TiYAl2O6 in P4/mmm, no. 123 by MACE-MPA-0 (machine-learned potential) -> average volume per atom 9.9 Å³ per atom
FePt2Ni5 in P4/mmm, no. 123, +0.75% biaxial strain in the (001) plane by PBEsol -> calculated E_gap 0.00 eV
Ti4CN3 in C2/m, no. 12, +0.8% uniaxial strain along [100] by LDA -> average volume per atom 9.3 Å³ per atom
Ti3W3Al2C4 in P3m1 by r²SCAN -> volumetric mass density 8.924 g/cm^3, ⟨d_NN⟩ 2.222 angstrom, lattice parameter a 3.028 angstrom, c lattice constant 18.68 angstrom, W-site bond distance averaged over the first neighbor shell 2.154 angstrom
Ti2Si3C5 in R3m, no. 160, +1.6% uniaxial strain along [1-100] by PBEsol (remark: doubtful) -> m_h* (harmonic average over directions) 1.370 mₑ
ZrMoP in P-62m, no. 189 by MACE-MPA-0 (machine-learned potential) -> average volume per atom 15.9 Å³ per atom
HfTiNbN3 in P3m1 by PET-MAD-S 1.6 (machine-learned potential) -> C44 174.8 GPa, ν_H 0.266, polycrystalline longitudinal sound velocity 6.520 km s⁻¹, S-wave velocity of the polycrystalline material 3.681 km s⁻¹, Debye temperature from elastic wave velocities 553.2 K
C in Fd-3m, +0.5% biaxial strain in the (001) plane by GW (G0W0 from PBE) -> calculated E_gap 5.40 eV; vs measured: unstrained C (diamond, Fd-3m): band gap = 5.45 eV
CdZnW2O8 in P2 by SevenNet-l3i5 (machine-learned potential) -> lowest Γ-point phonon frequency excluding acoustic modes (imaginary reported as negative) 74.28 1/cm
VRuSi in F-43m, no. 216 by PBEsol -> volumetric mass density 6.600 g/cm^3, ⟨d_NN⟩ 2.450 angstrom, lattice parameter a 5.659 angstrom, average distance from the Ru site to its 8 nearest neighbors 2.450 angstrom
NbWS2Se2 in P-6m2, no. 187 by PET-OMat-S (machine-learned potential) (remark: doubtful: it includes the strain energy of another functional's geometry) -> ΔH_f -0.75 eV atom⁻¹
CoPd in R-3m, no. 166 by PBEsol -> density of states within about 0.2 eV of the Fermi energy 1.150 states/eV per atom, mean Fermi velocity ⟨v_F⟩ 3.418 10⁵ m/s, spin polarisation near the Fermi level -74.51 %, maximum site-projected spin moment 1.951 Bohr magnetons; vs measured: CoPd (alloy, Fm-3m): ordered moment = 2 μB (for Co, neutron diffuse scattering)
SnGe2Se2Te in P3m1, no. 156, +0.75% uniaxial strain along [11-20] by PBE -> lattice parameter a 4.149 angstrom, c lattice constant 10.68 angstrom, volumetric mass density 5.708 g/cm^3, ⟨d_NN⟩ 2.796 angstrom, d_min(Te–first shell) 2.838 angstrom, first-shell Te bond distance (max.) 2.850 angstrom
Ag3CuIn8 in C222, no. 21 by PBEsol -> density of states within about 0.4 eV of the Fermi energy 0.378 states/eV per atom
AlGaV2Se8 in C2, no. 5, +1.5% biaxial strain in the (001) plane by CHGNet 0.3.0 (machine-learned potential) -> E(ε) − E(0) 0.647 meV atom⁻¹, mean in-plane stress (negative in compression) 0.246 GPa
GaAlP2 in P3m1, no. 156, +1% uniaxial strain along [1-100] by PBEsol -> ⟨ε_⊥⟩ -0.238 %
Na2GeO3 (sodium metagermanate) in Cmc21, no. 36, at 10 GPa by PBEsol -> m_h* (harmonic average over directions) 2.925 mₑ
Si2CGe in P3m1, no. 156 by BLYP -> density of states within about 0.4 eV of the Fermi energy 0.191 states/eV per atom
Sc3GaN4 in P4/mmm, no. 123 by SevenNet-0 (machine-learned potential) -> average volume per atom 11.0 Å³ per atom
Mg4STe3 in P-4m2 by HSE06@PBE -> calculated E_g (direct) 2.849 eV
Tb6Co2In in Immm, no. 71 by PBE -> lattice parameter a 9.376 angstrom, unit-cell edge length b 9.729 angstrom, c lattice constant 10.01 angstrom
NaAgClBr in R3m, no. 160, +0.75% biaxial strain in the (0001) plane by PBEsol (remark: without LO-TO splitting) -> highest Γ-point phonon frequency 165 1/cm
demicheleite-(Br) (BiSBr) in Pnma by LDA -> calculated E_g (direct) 1.806 eV; vs measured: BiSBr (Pnma): smallest direct gap = 1.97 eV (nanostructure, diffuse reflectance)
SnZn2PSb in P4mm, no. 99 by PBE -> ΔH_f 0.11 eV atom⁻¹
TiMo in Pm-3m, no. 221 by WC -> B_0 185 GPa
Sc3Co2Si3 in Cmcm by PET-OMAD-S (machine-learned potential) -> average volume per atom 15.1 Å³ per atom
Cu2PbO2 in C2/c, no. 15 by SCAN -> conduction-band effective mass 0.41 mₑ
LaVZn2 in P4/mmm, no. 123, on the lattice of LaMnZn2 by PBE -> mean Fermi velocity ⟨v_F⟩ 2.450 10⁵ m/s, spin polarisation near the Fermi level 16.47 %, maximum site-projected spin moment 1.690 Bohr magnetons
spinel ZnIn2O4 in Fd-3m, -0.5% biaxial strain in the (001) plane by HSE06@PBE -> calculated E_gap 2.65 eV
SiPS3 in Pc by r²SCAN (remark: doubtful: it includes the strain energy of another functional's geometry) -> ΔH_f -0.21 eV atom⁻¹
hcp elemental magnesium in P63/mmc, no. 194 by PBEsol -> resistivity–mean free path product in the basal plane 9.682 10⁻¹⁶ Ω m², ρλ along the c-axis 9.081 10⁻¹⁶ Ω m²
PbZrO2Se in P4/mmm, no. 123, at 15 GPa by MACE-MPA-0 (machine-learned potential) -> average volume per atom 17.1 Å³ per atom